When a sheet of SnPS3 is calculated with SCAN, the electron affinity is 4.23 eV.
When HfVSiGe (Pmm2) (+1.2% biaxial strain in the (001) plane) is calculated with PET-MAD-S 1.6 (machine-learned potential) (remark: doubtful: it relaxed to a cell whose proportions differ from the given one's by over 8%), the energy relative to the unstrained cell is 0.995 meV/atom and the mean in-plane stress, positive in tension is 0.914 GPa.
When monoclinic NaOH (P21/m) (+1% biaxial strain in the (001) plane) is calculated with PBEsol, the longest distance from H to its first shell of neighbours is 0.978 Å and the strain normal to the (001) plane is -0.597 %.
We ran Stillinger-Weber (force field) on a 2D slab of WSTe (biaxial in-plane strain ε = +0.5%) (remark: without LO-TO splitting) and found that its top optical phonon is 484 cm-1.
When YSc2Ga3N6 (P3m1) is calculated with PBEsol, the density is 6.040 g/cm³, the mean distance to the nearest neighbour is 2.191 Å, the lattice constant a is 3.152 Å, the lattice constant c is 15.09 Å and the mean distance from the Ga site to its 6 nearest neighbours is 2.170 Å.
When bcc Fe (Im-3m) is calculated with LAK (remark: doubtful), the volume is 12.6 Å³/atom. As measured, Fe (Im-3m) has a volume of 11.77 Å³/atom (300 K, diffraction).
We ran PBE on LaSbAl2O6 (R3) and found that its density is 6.065 g/cm³, its mean distance to the nearest neighbour is 1.986 Å, its lattice constant a is 5.409 Å, its lattice constant c is 13.31 Å and its mean distance from the Al site to its 6 nearest neighbours is 1.934 Å.
We ran PBE on a 2D slab of ZrNbSe2Te2 (remark: doubtful) and found that its work function is 4.54 eV.
We ran LDA on SrAl2TiO6 (P4/mmm) and found that its hole mass (harmonic mean over directions) is 0.620 m_e.
When ordered Zr0.5Hf0.5O2 (I-4m2) (at the lattice parameters of ZrTiO4) is calculated with r2SCAN+rVV10, the mean electron mass is 0.58 m_e.
We ran HSE06@PBE on CaPbF4 (R-3m) (+1% (0001) biaxial strain) and found that its calculated band gap is 5.90 eV.
We ran PBEsol on Sr2AlFeO6 (P4/mmm) and found that its volume is 10.8 Å³/atom.